{"compound": "cubic La₂Ti₂O₇", "space_group": "Fd3̄m", "system": "keeping the La₂Hf₂O₇ lattice", "experiment": "unstrained La2Ti2O7 (monoclinic perovskite, P21): band gap = 3.8 eV", "method": "r²SCAN0", "calculated band gap [eV]": 5.09}
{"compound": "orthorhombic ordered MoS₁.₅Se₀.₅", "space_group": "Pmn2₁", "experiment": "MoS1.5Se0.5 (alloy, P63/mmc): optical gap = 1.79 eV (1 layer, photoluminescence)", "method": "hybrid DFT (HSE06)", "calculated band gap [eV]": 1.26}